Simulation summary

In<sub>2</sub>Al<sub>2</sub>NP<sub>3</sub> (space group #38) (biaxially strained by -4.5% in the (001) plane) was studied in HISS, where its V/N equals 19 A^3/atom.
Within GGA-PBEsol, 1T-PdSe<sub>2</sub> is found to have a V/N of 19 A^3/atom. Experimentally, PdSe2 (Pbca) has a volume of 21.20 Å³/atom (diffraction).
Within SCAN+rVV10, Al<sub>2</sub>Ga<sub>2</sub>P<sub>3</sub>As (space group #156) is found to have a V/N of 21 A^3/atom.
Ru<sub>2</sub>RhAg (space group #47) was studied in GGA-PBEsol, where its V/N equals 14 A^3/atom.
Ti<sub>3</sub>Nb<sub>3</sub>W<sub>2</sub>Al<sub>4</sub> (space group #139) was studied in HSE, where its V/N equals 16 A^3/atom.
Within r²SCAN, Rb2CaMgF6 (space group Fm-3m) (at 1.5 GPa) is found to have a V/N of 15 A^3/atom.
Within WC, VW2N3 (space group R32) is found to have a V/N of 10 A^3/atom.
Within CHGNet 0.3.0+D3(BJ) (machine-learned potential), orthorhombic Cd<sub>2</sub>SnO<sub>4</sub> is found to have a V/N of 13 A^3/atom. In the lab, it shows a volume of 12.51 Å³/atom (diffraction).